Simulation summary

Compound, Symmetry, Case, Method, Remark, Result, observed
CaHfN₂, P4/nmm, -, vdW-DF-cx, -, average volume per atom 15.6 Å³ per atom, -
Fe₃NiN₄, P-43m, -, PBEsol, doubtful: two programs disagree under PBEsol, heat of formation -0.13 eV/atom, -
CuNbO₃, C2/m, "uniaxial strain ∥ [100]: +4.5%, transverse dimensions constant", HSE06, -, calculated VBM–CBM gap 2.31 eV, "unstrained CuNbO3 (C2/m): band gap = 1.89 eV (powder, diffuse reflectance)"
Li₃AgLu₄Se₈, P-3m1, -, LDA, -, conduction-band effective mass 0.35 mₑ, -
Fe₂Te, Cmcm, -, rVV10, -, degree of spin polarisation around E_F 5.07 %, -
C₃H₉ClSi, P2₁/m, (100) in-plane biaxial strain of +2%, rVV10, -, average volume per atom 11.0 Å³ per atom, "unstrained C3H9ClSi (P21/m): volume = 11.72 Å³/atom (157 K, diffraction)"
WSiC2, R3m, +0.8% uniaxial strain along [1-100], PET-MAD-S 1.6 (machine-learned potential), -, average volume per atom 11.4 Å³ per atom, -
CrFe₄Ni₃, C2, -, r²SCAN, doubtful, density 8.111 g/cm3; average distance from each atom to its closest neighbor 2.461 Å; lattice parameter a 5.037 Å; cell length b 10.04 Å; unit-cell edge length c 4.409 Å; interaxial angle β in the conventional cell 124.0 deg, -
PbTi2SnO6, Fm-3m, at 8 GPa, r²SCAN, -, calculated VBM–CBM gap 1.47 eV, -
SrCu₂Se₄, I4₁/a, (001) in-plane biaxial strain of +2.4%, r²SCAN, -, average volume per atom 25.0 Å³ per atom, -
Co₃Zn, R-3m, -, LDA, -, N(E) within ~0.2 eV of E_F 1.008 states/eV per atom; average electron speed at the Fermi level 2.934 10⁵ m/s; degree of spin polarisation around E_F -56.11 %; largest local magnetic moment (spin contribution) 1.593 μ_B, -
SrEuPd₄Sn₄, P4mm, -, PBEsol, doubtful, N(E) within ~0.2 eV of E_F 0.996 states/eV per atom, -
SnGeSi4N8, I-4, -, PBEsol, -, Hill-averaged shear modulus G_H 108.1 GPa; VRH Young's modulus 279.0 GPa; c11 324.8 GPa; c12 178.5 GPa; c13 181.5 GPa, -
BClBrI, P2₁/m, (010) in-plane biaxial strain of +1%, HSE06+D3, -, calculated VBM–CBM gap 4.57 eV, -
C22H25Br2NO2S2Si, P-1, -, rVV10, -, heat of formation -0.17 eV/atom, -
ZrTaPd₈, Cmmm, -, LDA, -, average volume per atom 15.0 Å³ per atom, -